| formula | symmetry | case | measured | method | remark | result |
|---|---|---|---|---|---|---|
| ordered W0.5Mo0.5S1.75Se0.25 | P3m1 | - | - | HSE06+D3(BJ) | - | volume 17.0 Å³/atom |
| TlSiS3 | P-31m | +1% (0001) biaxial strain | - | PET-OMAD-S+D3(BJ) (machine-learned potential) | - | energy relative to the unstrained cell 1.554 meV/atom; mean in-plane stress, positive in tension 1.203 GPa |
| NiCoGe4 | R-3m | at a pressure of 2.5 GPa | - | DFT-r2SCAN | - | lattice constant a 3.954 Å; lattice constant c 19.40 Å; density 7.739 g/cm³; mean distance to the nearest neighbour 2.406 Å; shortest distance from Co to its first shell of neighbours 2.394 Å; longest distance from Co to its first shell of neighbours 2.412 Å |
| B20 PtAl | P213 | +1.6% biaxial strain in the (111) plane, other dimensions held | - | DFT-PBEsol | without LO-TO splitting | highest zone-center phonon frequency 327 cm-1 |
| AlGa6LaN8 | P-42m | - | - | HISS+SOC | - | computed smallest direct gap 3.752 eV |
| CuCo2Ta3 | P-3m1 | - | - | EAM (force field) | - | bulk modulus 190 GPa |
| AgLi3I4 | I-42m | - | - | r²SCAN+SOC | - | volume 33.5 Å³/atom |
| Ba4PoTe3 | Pm-3m | +2.4% biaxial strain in the (001) plane | - | DFT-PBEsol | - | static dielectric constant 14.4 |
| CuTi3 | P4/mmm | - | - | DFT (LDA) | - | computed band gap 0.00 eV |
| AlCuCa | P-62m | - | - | DFT-r2SCAN | - | volume 19.8 Å³/atom |
| In3GaP2Sb2 | Cm | at 1 GPa | - | SG4 | without LO-TO splitting | highest zone-center phonon frequency 325 cm-1 |
| L12 SnPd3 | - | +1% (110) biaxial strain | unstrained SnPd3 (Pm-3m): volume = 15.61 Å³/atom (diffraction) | MACE-MPA-0 (machine-learned potential) | - | volume 16.9 Å³/atom |